Q: What does PBE+D3(BJ) give for NbBiBr$_8$ [C2/m] (-0.75% equibiaxial strain in (001))?
A: The a-axis length is 11.99 Å, the cell length b is 7.979 Å, the cell length c is 8.843 Å, the ρ$_{calc}$ is 4.908 g cm⁻³, the avg. NN distance r$_{NN}$ is 2.604 Å and the shortest Bi–neighbor distance in the first coordination shell is 2.763 Å.

Task: estimate the PBE result for LaLu2TiO6 [P3m1].
Answer: a-axis length 3.627 Å, cell length c 11.40 Å, ρ$_{calc}$ 8.087 g cm⁻³ and avg. NN distance r$_{NN}$ 2.206 Å

Q: What does PBEsol give for Sn$_2$CdAg$_5$ [Pmm2] (+1% [100] uniaxial strain)?
A: The a-axis length is 4.790 Å, the cell length b is 6.051 Å, the cell length c is 5.188 Å, the ρ$_{calc}$ is 9.819 g cm⁻³, the avg. NN distance r$_{NN}$ is 2.929 Å and the shortest Cd–neighbor distance in the first coordination shell is 2.908 Å.

Q: What does PBE+U give for Mo$_2$CrSr$_4$O$_{12}$ [P1]?
A: The a-axis length is 5.634 Å, the cell length b is 5.683 Å and the cell length c is 9.733 Å.

Q: What does PBEsol give for CuMgCaO$_3$ [Imm2] (at a pressure of 8 GPa)?
A: The a-axis length is 2.978 Å, the cell length b is 3.691 Å, the cell length c is 11.45 Å, the ρ$_{calc}$ is 4.641 g cm⁻³, the avg. NN distance r$_{NN}$ is 1.949 Å and the shortest Cu–neighbor distance in the first coordination shell is 1.851 Å.

Task: estimate the PBE result for tetrataenite (FeNi) (+0.75% [001] uniaxial strain).
Answer: a-axis length 2.509 Å, cell length c 3.602 Å, ρ$_{calc}$ 8.385 g cm⁻³, avg. NN distance r$_{NN}$ 2.509 Å, shortest Ni–neighbor distance in the first coordination shell 2.509 Å and distance from nickel to the furthest atom in its first coordination sphere 2.528 Å
When unstrained FeNi (tetrataenite, P4/mmm) is measured, a = 2.533, c = 3.582 Å (X-ray diffraction) and the density is 8.275 g/cm³ (calculated from cell).

Task: estimate the r2SCAN result for CuZr [Cm] (-0.5% biaxial strain in the (001) plane).
Answer: a-axis length 6.533 Å, cell length b 8.191 Å, cell length c 5.311 Å, ρ$_{calc}$ 7.429 g cm⁻³, avg. NN distance r$_{NN}$ 2.625 Å and shortest Zr–neighbor distance in the first coordination shell 2.675 Å
Experiment gives unstrained CuZr (amorphous) a density of 7.404 g/cm³.

Task: estimate the PBE result for orthorhombic NiGe [Pnma].
Answer: a-axis length 5.394 Å, cell length b 3.477 Å, cell length c 5.840 Å, ρ$_{calc}$ 7.963 g cm⁻³, avg. NN distance r$_{NN}$ 2.353 Å and shortest Ge–neighbor distance in the first coordination shell 2.353 Å
Experiment gives it a = 5.381, b = 3.428, c = 5.811 Å (diffraction, on the paper's own axes).

Task: estimate the PBEsol result for cubic LaCrO3 (remark: not the ground state).
Answer: a-axis length 3.851 Å, ρ$_{calc}$ 6.946 g cm⁻³ and avg. NN distance r$_{NN}$ 2.085 Å
In experiments on it, a = 3.9 Å (diffraction). In experiments on LaCrO3 (perovskite, Pnma), the density is 6.74 g/cm³.

Q: What does PBE give for cubic LiI?
A: The a-axis length is 6.021 Å, the ρ$_{calc}$ is 4.073 g cm⁻³, the avg. NN distance r$_{NN}$ is 3.010 Å, the shortest I–neighbor distance in the first coordination shell is 3.010 Å and the distance from iodine to the furthest atom in its first coordination sphere is 3.010 Å.
In the lab, LiI (Fm-3m) shows a = 6 Å (rock salt, X-ray diffraction) and a density of 4.06 g/cm³ (activated scintillator).

Task: estimate the PBEsol result for SiGe$_3$ [P$\bar{4}$m2].
Answer: a-axis length 3.963 Å, cell length c 5.601 Å, ρ$_{calc}$ 4.643 g cm⁻³ and avg. NN distance r$_{NN}$ 2.417 Å

Task: estimate the PBEsol result for MnCd$_2$SeTe$_2$ [Imm2] (-1% equibiaxial strain in (001)).
Answer: a-axis length 4.411 Å, cell length b 4.422 Å, cell length c 18.78 Å, ρ$_{calc}$ 5.565 g cm⁻³, avg. NN distance r$_{NN}$ 2.666 Å and shortest Mn–neighbor distance in the first coordination shell 2.528 Å

Q: What does rVV10 give for Cu2Bi2SbNCl2 [R3m] (at 1.5 GPa)?
A: The a-axis length is 3.471 Å, the cell length c is 48.21 Å, the ρ$_{calc}$ is 7.446 g cm⁻³, the avg. NN distance r$_{NN}$ is 2.508 Å and the average nearest-neighbor distance at the 3-coordinate Sb site is 2.704 Å.

Q: What does r2SCAN give for TaSiC$_2$ [P6$_3$mc]?
A: The a-axis length is 3.230 Å, the cell length c is 21.74 Å, the ρ$_{calc}$ is 7.884 g cm⁻³ and the avg. NN distance r$_{NN}$ is 1.962 Å.

Q: What does PBE give for MgZnO2 [Cm]?
A: The a-axis length is 10.81 Å, the cell length b is 3.274 Å, the cell length c is 11.29 Å, the ρ$_{calc}$ is 4.114 g cm⁻³, the avg. NN distance r$_{NN}$ is 1.990 Å and the cell angle beta (conventional cell) is 100.2 deg.

Q: What does PBEsol give for PtTi$_2$Ba$_4$O$_{10}$ [Cmce] (+3% [010] uniaxial strain)?
A: The a-axis length is 5.702 Å, the cell length b is 13.66 Å, the cell length c is 12.90 Å, the ρ$_{calc}$ is 6.611 g cm⁻³, the avg. NN distance r$_{NN}$ is 2.116 Å and the shortest O–neighbor distance in the first coordination shell is 1.787 Å.
When PtTi2Ba4O10 (Cmce) is measured, a = 5.77, b = 13.33, c = 13.09 Å (on the paper's own axes).